SrAg8Cd15Al8S32 [I-4] was studied in r2SCANh, where its ΔHf equals -0.9 eV per atom.

Within HSE06, MgCd4Se5 [P3m1] is found to have a calculated minimum direct band gap of 1.71 eV and a calculated band-gap energy (incl. SOC) of 1.58 eV.

Within r2SCAN+rVV10, averaged at 300 K, CdBe2S3 [Fdd2] is found to have a direction-averaged hole mass of 0.95 m0.

Within r²SCAN, rocksalt-derived Mg2NbN3 [C2/m] is found to have a volume of 10 Å³/atom.

Within r²SCAN, Sc2RuTl [P4/mmm] is found to have a volume of 20 Å³/atom.

Within r²SCAN, the (1 0 0) facet of perovskite potassium magnesium trifluoride is found to have a γ_surf of 0.6 J/m2.

The (110) surface of AlSb [F-43m] (against: ZnTe) was studied in HSE06, as a correction to r2SCAN+rVV10, where its ionisation energy calculated with HSE06 equals 5.16 eV and its depth of the HSE06 conduction band minimum below the vacuum level equals 3.46 eV. As measured, it has an ionisation energy of 5.22 eV ((110) face) and an electron affinity of 3.65 eV (single crystal, (110) face, photoelectric threshold minus gap).

Within r²SCAN, Sc7NbW12O48 [P1] is found to have a volume of 18 Å³/atom.

CaGa2As2O7 [R32] was studied in r2SCAN+rVV10, where its volume equals 15 Å³/atom.

Within r²SCAN, Ni2TiSi [P63/mmc] is found to have a ρ of 6.50 g cm⁻³, an E_hull (compound itself excluded from the hull) of 42 meV atom⁻¹, an energy of cohesion of 5.35 eV per atom and a DOS at the Fermi level of 0.74 per eV per atom.

The (1 1 0) facet of ThAl12 [I4/mmm] was studied in r²SCAN, where its γ_surf equals 1.1 J/m2.

hexagonal manganese antimonide was studied in r²SCAN, where its ΔHf equals -0.2 eV per atom. Measurements on MnSb (P63/mmc) find a formation enthalpy of -27.2 kJ/mol (hexagonal, 298 K).

Ni7B3 [P63mc] was studied in r²SCAN, where its ρ equals 8.23 g cm⁻³, its E_hull (compound itself excluded from the hull) equals 15 meV atom⁻¹, its energy of cohesion equals 5.37 eV per atom and its DOS at the Fermi level equals 0.48 per eV per atom.

ZnNiTe3O8 [C2] was studied in HSE06, where its ΔHf equals -1.2 eV per atom.

Within HSE06, Cs2CdSe2 [Ibam] is found to have a magnetic moment per atom of 0.0 Bohr magnetons per atom.

Within r²SCAN, chromium dioxide [Pnma] is found to have a magnetic moment per atom of 0.7 Bohr magnetons per atom. In experiments on CrO2 (P42/mnm), the saturation moment per atom is 0.677 μB (extrapolated to 0 K).